DFT results

K2CdSiTe2Se2 in No. 42 was studied in HSE06, where its theoretical least direct gap equals 2.45 eV, its theoretical band gap with spin-orbit coupling equals 2.33 eV, its density equals 4.19 g/cm³ and its energy above competing phases equals 37 meV/atom.
Within r2SCAN+rVV10, IrIn3 in P42/mnm is found to have a bulk modulus of 102 GPa.
In the lab, NaNbO3 (Pbcm) shows a bulk modulus of 157.5 GPa (298 K). Within r2SCAN, NaNbO3 in No. 26 is found to have a bulk modulus of 98 GPa.
the CdCl2 (0001) surface in No. 164 was studied in r2SCAN+rVV10, where its surface energy equals 0.10 J/m2.
Within Boltzmann equation in r2SCAN+U, MgMnO2 in No. 166 (temperature: 300, grain: 20) is found to have a mean width of the phonons, as a share of their frequency, at 300 K by the Boltzmann equation in r2SCAN+U of 2.31 % and a share of the lattice thermal conductivity that is tunnelling between modes at 300 K by the Boltzmann equation in r2SCAN+U of 2.80 %.
NiAs-type PtBi in No. 194 was studied in r2SCAN+rVV10, where its shear modulus equals 33 GPa and its Young's modulus equals 92 GPa.
Ca2TiO3 in No. 71 was studied in r2SCAN, where its shear modulus equals 79 GPa and its Young's modulus equals 194 GPa.
Within r2SCAN, TbBO3 in No. 167 is found to have a formation energy of -3.34 eV/atom.
D011 NiAl3 was studied in r2SCAN, at 300 K with vibrations, where its volume at 300 K with vibrations by r2SCAN equals 14.51 Å³ per atom.
CdAs2 in No. 20 was studied in r2SCAN, where its volume equals 28.1 Å³/atom.
Within r2SCAN, Na4WO5 in No. 14 is found to have a shear modulus of 50 GPa and a Young's modulus of 120 GPa.
NiBe6 in No. 148 was studied in r2SCAN, where its density equals 3.25 g/cm³, its energy above competing phases equals 85 meV/atom, its cohesive energy equals 4.05 eV/atom and its states at Fermi level equals 0.25 per eV per atom.
Within HSE06, NaInSn3Ge2 in No. 18 is found to have a theoretical least direct gap of 0.67 eV.
PdAlO2 in R-3m was studied in r2SCAN, where its least plasma energy over polarisations equals 1.07 eV, its ratio of the second-greatest to the greatest of the three principal plasma energies equals 1, its share of sunlight that a flat surface absorbs equals 58 %, its transmittance of daylight through a film 200 nm thick equals 1 %, its plasmonic quality −ε1/ε2 at 555 nm equals 0.00 and its reflectance at 555 nm equals 29 %.
PbAlAsO6 in No. 149 was studied in r2SCAN, where its electronic permittivity by r2SCAN equals 5.17.
Ti15MoN17Br15 in No. 99 was studied in r2SCAN, where its magnetic moment equals 0.00 μB/atom.
Within r2SCAN, K2ZnGeS4 in No. 121 (temperature: 300) is found to have a lattice thermal conductivity along c at 300 K by the Boltzmann equation in r2SCAN of 4.76 W/(m K).
Within r2SCAN, the Sn16O31 (101) surface in No. 42 is found to have a surface energy of 1.35 J/m2.
Within Meep, on r2SCAN, Ni2Sc8N8H in C2/m is found to have a wire-grid extinction ratio at 193 nm of 32.9 dB and a wire-grid transmittance at 193 nm of 27 %.
TiVTc2 in No. 123 was studied in r2SCAN with the coupling to phonons, where its Sommerfeld coefficient γ in r2SCAN, with any correction for spin-orbit coupling equals 9.40 mJ/(mol K²).
ordered Ge0.75Si0.25O2 in No. 154 was studied in r2SCAN, where its magnetic moment equals 0.00 μB/atom.
Experimentally, MgAu2Ga (P63/mmc) has a volume of 17.91 Å³/atom (297 K, diffraction). MgAu2Ga in P63/mmc was studied in r2SCAN, where its volume equals 18.1 Å³/atom.
Within r2SCAN+U, Ba10AgAuV6O24 in No. 147 is found to have a density of 5.14 g/cm³ and an energy above competing phases of 33 meV/atom.
Within r2SCAN, CoMoN2 in No. 194 is found to have a bulk modulus of 277 GPa.
LiGaS2 in No. 33 was studied in r2SCAN, where its bulk modulus equals 47 GPa.
PdSi2O6 in No. 162 (temperature: 300) was studied in Boltzmann equation in PET-MAD, on a structure that the potential relaxed and DFT didn't, where its mean lattice thermal conductivity at 300 K by the Boltzmann equation in a learned potential equals 53.32 W/(m K), its lattice thermal conductivity in its best direction at 300 K by the Boltzmann equation in a learned potential equals 53.87 W/(m K), its lattice thermal conductivity in its worst direction at 300 K by the Boltzmann equation in a learned potential equals 53.05 W/(m K), its ratio of the best direction's lattice thermal conductivity to the worst's at 300 K by the Boltzmann equation in a learned potential equals 1.02, its mean lattice thermal conductivity with one isotope of each element at 300 K by the Boltzmann equation in a learned potential equals 55.81 W/(m K) and its mean width of the phonons, as a share of their frequency, at 300 K by the Boltzmann equation in a learned potential equals 0.43 %.
the LuTaP2 (10-10) surface in No. 194 was studied in r2SCAN (remark: perhaps lowered by a distortion), where its surface energy equals 1.63 J/m2.
Within Boltzmann equation in PET-MAD, on a structure that the potential relaxed and DFT didn't, IrSiAs in Pmn21 (temperature: 300) is found to have a mean lattice thermal conductivity at 300 K by the Boltzmann equation in a learned potential of 28.67 W/(m K), a lattice thermal conductivity in its best direction at 300 K by the Boltzmann equation in a learned potential of 31.90 W/(m K), a lattice thermal conductivity in its worst direction at 300 K by the Boltzmann equation in a learned potential of 25.07 W/(m K), a ratio of the best direction's lattice thermal conductivity to the worst's at 300 K by the Boltzmann equation in a learned potential of 1.27, a mean lattice thermal conductivity with one isotope of each element at 300 K by the Boltzmann equation in a learned potential of 29.00 W/(m K) and a mean width of the phonons, as a share of their frequency, at 300 K by the Boltzmann equation in a learned potential of 0.46 %.
Within r2SCAN, Zn2SnSi2As2Se in No. 115 is found to have a magnetic moment of 0.00 μB/atom.
Y2TiNb3N8 in No. 8 was studied in r2SCAN, where its volume equals 11.6 Å³/atom.
Within AMSET without the carriers' screening of phonons (r2SCAN's bands fitted to HSE06's, with spin-orbit coupling), Bi6MoO12 in R-3 (temperature: 900, bands: hse06, carriers: electrons, doping: 19) is found to have a Seebeck coefficient with 10¹⁹ electrons per cm³ at 900 K by AMSET of -505 μV/K, a peak power factor with electrons at 900 K by AMSET of 3.3 μW/(cm K²), a peak power factor with electrons at 900 K by AMSET along the best axis of 4.3 μW/(cm K²), a ratio of the best axis's peak power factor with electrons at 900 K by AMSET to the worst axis's at that doping of 2.5 and a peak figure of merit with electrons at 900 K for an assumed lattice of 0.26.
HfSi2O6 in No. 5 was studied in r2SCAN, where its magnetic moment equals 0.00 μB/atom.